Simulation summary

We ran MS2 on CaZn3Cu2 (Cmmm) and found that its density of states within about 0.4 eV of the Fermi level is 0.382 states/eV per atom.
When an ultrathin sheet of Sb₂SeTe₂ (R3m) (2 layers) is calculated with HSE03, the computed band gap is 0.5 eV. When bulk Sb2SeTe2 (alloy, R-3m) is measured, the band gap is 0.24 eV (300 K, infrared transmission).